Calculated properties

Task: estimate the r2SCAN meta-GGA result for a rhombohedral In$_{2}$O$_{3}$(0001) slab (7.3 Å slab).
Answer: calculated band gap E$_{g}$ 2.09 eV
Experiment gives bulk In2O3 (corundum type, R-3c) a band gap of 3.0 eV (approximate).

Q: What does DFT (PBEsol) give for a neutral vacant Ga site (VGa) (site 2 of 2) in Ga$_{2}$InN$_{3}$ in P3m1, No. 156 (24-atom supercell, referenced to the pure elements)?
A: The E$_{f}$ is 6.92 eV.

Task: estimate the DFT (PBE) result for ZrWC in P3m1, No. 156.
Answer: Debye temperature from elastic constants 373.9 K

Q: What does DFT (PBE) give for PbCdTe2 in R-3m (remark: without LO-TO splitting)?
A: The ω$_{max}$(Γ) is 106 1/cm.

Q: What does DFT (PBEsol) give for a neutral Li-on-Mn antisite in Li2MgMn3O8 in R-3m (28-atom cell)?
A: The net μ$_{spin}$ per cell is 12 μB and the largest atomic spin magnetic moment is 2.749 μB.

Q: What does DFT-LDA give for the (110) surface of rock-salt ScN in Fm-3m (4.7 Å film) (remark: doubtful: it includes the strain energy of another functional's geometry)?
A: The surface energy per unit area is 3.44 J m-2.

Task: estimate the DFT-LDA result for a CoGa$_{3}$(100) slab in P4$_{2}$/mnm, No. 136 (6.3 Å slab) (remark: doubtful: it includes the strain energy of another functional's geometry).
Answer: surface energy per unit area 1.88 J m-2

Task: estimate the r2SCAN meta-GGA result for CdHgSSe in R3m, No. 160.
Answer: cell parameter a 4.274 Å and cell length c 20.89 Å

Task: estimate the DFT-LDA result for anatase TiO$_{2}$ in I4$_{1}$/amd, No. 141.
Answer: V/N 11.0 Å³ per atom
In experiments on it, the volume is 11.36 Å³/atom (diffraction).

Q: What does DFT (PBE) give for Ga$_{3}$Al$_{3}$AsP$_{5}$ in P1, No. 1?
A: The cell parameter a is 5.546 Å, the cell length b is 6.786 Å and the cell length c is 7.838 Å.

Q: What does DFT (PBEsol) give for a TaSi$_{2}$(001) slab in I4/mmm, No. 139 (4.1 Å slab)?
A: The surface energy per unit area is 2.26 J m-2.

Task: estimate the PBEsol+D3 result for a 2D slab of hexagonal GaS (2-layer).
Answer: calculated direct band gap 2.199 eV
As measured, bulk GaS (P63/mmc) has a smallest direct gap of 2.92 eV (modulated reflectance at room temperature).

Task: estimate the DFT (PBEsol) result for a neutral Si antisite on the Ge site (SiGe) (next to 4 Ge) in SnSi$_{2}$Ge$_{3}$ in P3m1, No. 156 (supercell of 24 atoms).
Answer: mean outward NN displacement Δr around the defect -0.037 Å and maximum displacement of a host atom from its unrelaxed position 0.044 Å

Q: What does DFT (PBEsol) give for a 2D slab of 2H beta-GaSe (3-layer)?
A: The electron affinity χ is 4.15 eV.
Measurements on GaSe (phase not stated) find an electron affinity of 3.35 eV.

Q: What does DFT-LDA give for a substitutional Sb impurity at the S site (SbS) in Cd$_{3}$SSe$_{2}$ in P$\bar{3}$m1, No. 164 (1 out of 4)?
A: The density of states within about 0.4 eV of the Fermi energy is 0.268 states/eV per atom.

Task: estimate the PET-MAD-S 1.6 (machine-learned potential) result for B1 PbS.
Answer: V/N 26.8 Å³ per atom
In experiments on PbS (Fm-3m), the volume is 25.98 Å³/atom (200 K, diffraction).

Q: What does PBE+D3 give for a neutral vacant Sb site (VSb) in pyrargyrite (Ag$_{3}$SbS$_{3}$) (28-atom supercell, referenced to the pure elements)?
A: The E$_{f}$ is 3.03 eV.

Task: estimate the r2SCAN meta-GGA result for γ′-TaCo$_{3}$.
Answer: V/N 11.7 Å³ per atom
As measured, TaCo3 (Pm-3m) has a volume of 12.36 Å³/atom (diffraction).

Task: estimate the RPBE result for ZrTiSi$_{2}$ in Pmn2$_{1}$, No. 31.
Answer: density of states within about 0.2 eV of the Fermi energy 0.296 states/eV per atom

Task: estimate the DFT (PBEsol) result for K substituting for Na in NaAsF6 in R-3 (1 in 4).
Answer: calculated widest band gap in the vicinity of the Fermi level 4.999 eV and calculated highest occupied to lowest unoccupied eigenvalue gap 4.999 eV

Task: estimate the PET-OMat-S (machine-learned potential) result for AuAgIn in F-43m (remark: without LO-TO splitting).
Answer: ω$_{max}$(Γ) 123 1/cm

Task: estimate the RPBE result for alpha-cristobalite SiO2 in P41212.
Answer: calculated widest band gap in the vicinity of the Fermi level 5.608 eV and calculated highest occupied to lowest unoccupied eigenvalue gap 5.608 eV
Experiment gives SiO2 (phase not stated) a band gap of 8.8 eV.

Q: What does WC give for a neutral vacant Se site (VSe) (6-fold site) in a sheet of Sb$_{2}$Se$_{2}$Te (35-atom simulation cell, biaxially strained in-plane by -1.5%, relative to the pure elements) (remark: doubtful: it includes the strain energy of another functional's geometry)?
A: The E$_{f}$ is 2.17 eV.

Task: estimate the MACE-MPA-0 (machine-learned potential) result for TiCrAlC in P$\bar{3}$m1, No. 164.
Answer: formation enthalpy -0.48 eV/atom